Tl3RuF6 (Fm-3m) / SevenNet-l3i5 (machine-learned potential) / volume: 20 Å³/atom
HfTa2NbC4 (Cmmm) / DFT-PBE / density of states within about 0.2 eV of the Fermi level: 0.316 states/eV per atom
CoFe (Pm-3m) / DFT-PBEsol / spin polarisation near the Fermi level: -64.70 % / largest spin moment on one atom: 2.682 μB [experimental value: ordered moment = 2.9 μB (for Fe, ordered alloy, neutron diffraction and magnetometer)]
Sc2C2IBr, ultrathin sheet, in the Y2C2IBr lattice / DFT-PBEsol (remark: doubtful) / work function: 5.0 eV
Hf2S2SeTe, ultrathin sheet, under an in-plane biaxial strain of -1.2% / DFT-PBE (remark: doubtful) / density of states within about 0.2 eV of the Fermi level: 0.138 states/eV per atom
hexagonal La2O2S / optB88-vdW / lowest optical phonon at the zone centre (negative if imaginary): 102.5 cm⁻¹
ordered Hf0.8Zr0.2N (R-3m), +2% isotropic strain within the (010) plane / DFT-PBEsol / density of states within about 0.2 eV of the Fermi level: 0.309 states/eV per atom / energy relative to the unstrained cell: 14.93 meV/atom / mean in-plane stress, positive in tension: 10.16 GPa
Ti2Au3In3 (Amm2), at 3 GPa / DFT-PBEsol / volume: 18 Å³/atom
As2InB3N6 (P3m1) / DFT (LDA) (remark: doubtful: it includes the strain energy of another functional's geometry) / formation energy: 0.0 eV/atom
YSc6InN8 (C2/m) / PET-OMAD-S (machine-learned potential) / volume: 12 Å³/atom
InGa2N2As (P3m1), -1% isotropic strain within the (11-20) plane / DFT-PBEsol / density of states within about 0.2 eV of the Fermi level: 0.114 states/eV per atom / energy relative to the unstrained cell: 2.034 meV/atom / mean in-plane stress, positive in tension: -2.083 GPa
WO3 (P4/nmm) / DFT-PBEsol / volume: 14 Å³/atom [experimental value: volume = 13.83 Å³/atom (diffraction)]
FeNiB2 (Amm2), +2% strain along [010], no Poisson relaxation / DFT-PBEsol / density of states within about 0.2 eV of the Fermi level: 0.443 states/eV per atom / mean Fermi velocity: 3.092 10⁵ m/s / spin polarisation near the Fermi level: 6.36 % / largest spin moment on one atom: 0.999 μB / uniaxial stress, positive in tension: 7.162 GPa
YPbPSe (P4/mmm) / DFT-PBE / density of states within about 0.2 eV of the Fermi level: 0.040 states/eV per atom / shear modulus (Hill average): 38.81 GPa / Young's modulus (Hill average): 97.25 GPa / elastic constant C11: 123.7 GPa / elastic constant C12: 61.42 GPa / elastic constant C13: 18.22 GPa
La2FeAlO6 (P4/mmm) / SCAN (remark: doubtful) / magnetic moment: 0.2 μB/atom
NdVO3 (Pm-3m), at 3 GPa / r2SCAN+rVV10 / density of states within about 0.2 eV of the Fermi level: 1.415 states/eV per atom / spin polarisation near the Fermi level: 99.29 % / largest spin moment on one atom: 3.086 μB
CuBiPCl (P3m1) / PBE+D3(BJ) (remark: doubtful) / mean electronic relative permittivity: 18.17 / long-wavelength refractive index (mean over directions): 4.263
LaZrBr2 (R3m), -0.5% isotropic strain within the (0001) plane / DFT (LDA) / volume: 28 Å³/atom
Li2BiH5 (I4/m) / AM05 (remark: doubtful: the cell's symmetry or starting geometry may have kept it from a lower structure) / lowest optical phonon at the zone centre (negative if imaginary): -2111 cm⁻¹
quartz (SiO2) (P3221), +2.25% strain along [0001], no Poisson relaxation / DFT-PBEsol / energy relative to the unstrained cell: 1.427 meV/atom / uniaxial stress, positive in tension: 1.912 GPa
HgI2, sheet / DFT (r2SCAN) / electron affinity: 4.3 eV
Mg10AlBi (C2) / SevenNet-0 (machine-learned potential) / shear modulus (Hill average): 7.84 GPa / Young's modulus (Hill average): 22.04 GPa
Al2AsPO8 (P222) / SevenNet-l3i5+D3(BJ) (machine-learned potential) (remark: without LO-TO splitting) / highest zone-center phonon: 1057 cm-1
K4ZnBiAs (R3m), +0.5% isotropic strain within the (10-10) plane / HSE06@PBE / theoretical band gap: 0.9 eV